DFT results

ZrTi3Co2Ni2Ge4 (Pm); DFT (LDA) (remark: doubtful: it includes the strain energy of another functional's geometry); formation energy referenced to the Pmc21 phases of Zr2CoNiGe2 and Ti2CoNiGe2 11.25 meV per atom
VSnPt2Se8 (C2/m); BEEF-vdW; net magnetization 0.1 μB/atom
CdHgSeTe (R3m), neutral antisite Hg on the Cd sublattice, 28-atom cell; DFT-HSE06; calculated ε(lowest unoccupied) − ε(highest occupied) 0.071 eV
Cu2HgSiSe4 (Pmn21), Tl substituting for Hg, 1 in 4; DFT (LDA) (remark: doubtful: it includes the strain energy of another functional's geometry); substitutional energy 0.4 eV
In3GaPSb3 (P1), neutral antisite Ga on the Sb sublattice (next to 4 In), 32-atom cell, from the pure elements; r²SCAN+D3(BJ); formation energy E_f 1.5 eV
MgLaNi2As2 (P-3m1); DFT-r2SCAN; density of states within about 0.2 eV of the Fermi energy 0.489 states/eV per atom
(10-10) Ga3As2Sb surface (P31m), 6.2 Å film; DFT-r2SCAN; E_vac − E_CBM 4.5 eV
Ti4CuBi2 (I4/mcm); DFT-HSE06; density of states within about 0.4 eV of the Fermi energy 0.819 states/eV per atom
RuRh4 (C2/m); DFT-r2SCAN; compression modulus 293 GPa
Sc3Cu2 (P4/mmm); DFT-r2SCAN; E_form -0.2 eV atom⁻¹
ZrMoSe4 (Cm), free-standing 2D crystal, 1 layer; HSE06+D3(BJ); E_vac − E_CBM 5.5 eV
(010) FrLi2As surface (Pmmn), 14.1 Å film; PET-MAD-S 1.6 (machine-learned potential); E_surf 0.4 J m⁻²
Rh8Pd (I4/mmm); WC (remark: doubtful: it includes the strain energy of another functional's geometry); E_form 0.0 eV atom⁻¹
W2TiMoS8 (P3m1), neutral W-on-Ti antisite, 48-atom cell, from the pure elements; rVV10; formation energy E_f 1.7 eV
NiCu4, (110) surface slab, about 8 Å thick ({210} on the underlying cubic axes), with Ir for the outermost Cu; vdW-DF-cx; net magnetization 0.2 μB/atom
zirconium ditelluride (C2/m), Bi-for-Te substitution, 1 in 24; N12; density of states within about 0.4 eV of the Fermi energy 0.375 states/eV per atom
Co2Pt5Ni3 (C2/m); OFR2; density of states within about 0.4 eV of the Fermi energy 1.158 states/eV per atom; spin polarization near the Fermi level -45.42 %; maximum spin magnetic moment on a single atom 1.968 μB
(110) NbW2Si6 surface (I4/mmm), 9.1 Å film; TM; calculated E_gap 0.0 eV
Fe2Co4Pd3Pt3 (Cm); DFT-PBEsol; net magnetization 1.2 μB/atom
fergusonite lanthanum niobate; DFT-PBEsol (remark: doubtful: this method may have relaxed the cell to another structure than the given one); lattice parameter a 7.549 Å; cell parameter along the b axis 11.49 Å; unit-cell edge length c 5.344 Å [measured: a = 5.558, b = 11.529, c = 5.201 Å (monoclinic fergusonite, 300 K, I2/a setting, powder XRD, on the paper's own axes)]
Pb4O2SBr2 (C2/m); DFT-PBEsol (remark: without LO-TO splitting); highest phonon wavenumber at q = 0 (without LO–TO splitting) 429 1/cm
CaIrO3-type magnesium metagermanate; DFT-HSE06; lattice parameter a 2.805 Å; cell parameter along the b axis 9.337 Å; unit-cell edge length c 6.923 Å; ρ_calc 5.309 g/cm^3; average nearest-neighbour interatomic distance 1.924 Å; shortest interatomic distance 1.896 Å [measured: MgGeO3 (ilmenite, R-3): density 4.97 g/cm³]
(100) YScGa surface (P4/nmm), 6.4 Å film; r²SCAN+D3(BJ)+SOC; density of states within about 0.2 eV of the Fermi energy 1.306 states/eV per atom
GeSi2 (Pmna), Al substituting for Si (next to 4 Si), 1 in 16; SOGGA; substitutional energy 0.9 eV